Benchmark for C5H3N3O2 (P21/c)

Volume
- calculated, r²SCAN+rVV10: 9.97 Å³/atom
- lab: 10.40 Å³/atom (150 K, diffraction)